r2SCAN run on Sr2Ag2NiO2Se2 in I4/mmm finished: lattice constant a = 4.086 Å, unit-cell parameter c = 19.51 Å, crystallographic density Dx = 6.522 g cm⁻³, average nearest-neighbor distance = 2.491 Å [observed: a = 4.094 Å (powder)]
MACE-MPA-0 (machine-learned potential) run on HfTa3C4 in C2/m finished: frequency of the lowest Γ-point optical mode (negative values denote imaginary frequencies) = 98.98 1/cm
SevenNet-l3i5 (machine-learned potential) run on Ru2PtAl3 in P4/mmm, at 5 GPa finished: cell volume per atom = 13 Å3/atom
r2SCAN run on Al2 Ge1 Li2 O6 in C2/m (remark: doubtful: it includes the strain energy of another functional's geometry) finished: E_form = -2.7 eV atom⁻¹
optPBE-vdW run on Se5 Te1 Ti2 Zr1 in P3m1, (0001) biaxial strain, ε = -1.5% finished: cell volume per atom = 25 Å3/atom
PBEsol run on Sc1 Ta5 in C2/m finished: cell volume per atom = 18 Å3/atom
r2SCAN run on Al4 As3 Cd1 Sb1 Se1 in Pm, (100) biaxial strain, ε = +1.5% finished: cell volume per atom = 26 Å3/atom
r2SCAN run on Ge2 O6 Sn1 in P-31m finished: cell volume per atom = 10 Å3/atom
PBEsol run on Co2 Nb1 Pt1 in P4/mmm finished: E_form = -0.4 eV atom⁻¹
r2SCAN run on Ga2 Ge1 N1 in P63/mmc, at 9 GPa finished: ΔV/V0 = -6.800 %
Stillinger-Weber (force field) run on Cd1 S1 in R3m, under uniaxial strain of -1.5% in the [1-100] direction finished: strain energy = 1.878 meV atom⁻¹, uniaxial stress (+ tensile, − compressive) = -1.605 GPa
N12-SX run on InB2N2Sb in P3m1 finished: computed energy gap = 0.0 eV
r²SCAN+D3(BJ) run on Ba1 Bi1 F1 Te2 in C2/m finished: computed energy gap = 0.7 eV
GFN1-xTB (tight binding) run on Ag8 Al1 in I4/mmm finished: modulus of rigidity (Hill average) = 17.27 GPa, Young's modulus (Voigt–Reuss–Hill average) = 49.02 GPa, elastic modulus C11 = 126.7 GPa, elastic modulus C12 = 81.27 GPa, elastic modulus C13 = 94.46 GPa, elastic modulus C33 = 113.1 GPa
HSE06+D3(BJ) run on Se in C2221, under uniaxial strain of -0.5% in the [100] direction finished: computed energy gap = 1.6 eV [observed: unstrained Se (P3121): band gap 1.79 eV]
r2SCAN run on Ac2 Mg1 O4 in I4/mmm finished: electron effective mass = 0.49 m_0
PBEsol run on B6NP5 in Pmm2 finished: cell volume per atom = 11 Å3/atom
r2SCAN run on cubic perovskite CsPbBr3 finished: directionally averaged hole effective mass (harmonic mean) = 0.178 m_0 [observed: CsPbBr3 (Pnma): hole mass 0.26 m_e (angle-resolved photoelectron spectroscopy)]
MVS run on Au1 Cr2 Se4 in Fd-3m, uudd state finished: highest spin magnetic moment among all atomic sites = 3.042 μB
SevenNet-l3i5 (machine-learned potential) run on HfMn2P2 in I4/mmm (remark: doubtful: it relaxed to a cell whose proportions differ from the given one's by over 8%; without LO-TO splitting) finished: maximum zone-center phonon frequency (no LO-TO splitting) = 442 1/cm
r2SCAN run on MgCd2Hg2Te5 in C2/m, at 2 GPa finished: cell volume per atom = 27 Å3/atom
HSE06 run on Co1 Mn1 Ni3 Pt4 in Imm2, (001) biaxial strain, ε = +3% finished: computed energy gap = 0.0 eV
MS1 run on C12H8N2Te4 in P-1 finished: electronic density of states near the Fermi level (within about 0.4 eV) = 0.082 states/eV per atom
r2SCAN run on Ag5 Cl4 F1 in I4/mmm finished: lattice constant a = 8.997 Å, unit-cell parameter c = 5.266 Å, crystallographic density Dx = 5.455 g cm⁻³, average nearest-neighbor distance = 2.536 Å
N12 run on Co7 Ni2 in Immm, (100) biaxial strain, ε = +2% finished: electronic density of states near the Fermi level (within about 0.2 eV) = 1.171 states/eV per atom, near-EF spin polarization = -76.02 %, highest spin magnetic moment among all atomic sites = 1.620 μB
WC run on Ga2 Mn1 Rh3 in P-3m1, ↑↓↑↓ spin order finished: magnetic moment per atom = 0.0 μB per atom
LDA run on Se6 Sn1 Te2 Zr3 in P1, at 3 GPa finished: electronic density of states near the Fermi level (within about 0.4 eV) = 0.285 states/eV per atom
r2SCAN run on KTaO3 in Pm-3m finished: computed smallest direct gap = 3.265 eV [observed: smallest direct gap 4.15 eV (295 K, spectroscopic ellipsometry)]
r²SCAN+rVV10 run on Bi2 Ge2 S5 in P-3m1, ordered P-3m1 structure with 14% unlike-atom pairs finished: computed energy gap = 0.0 eV
r2SCAN run on Cr1 H6 Na3 in C2/m finished: cell volume per atom = 11 Å3/atom
PBEsol run on Mo1 O6 Ti1 Zr1 in Cm finished: E_form = -2.8 eV atom⁻¹
BEEF-vdW run on Fe1 Ge2 Mg6 in P-62m, (11-20) biaxial strain, ε = -3% finished: magnetic moment per atom = 0.2 μB per atom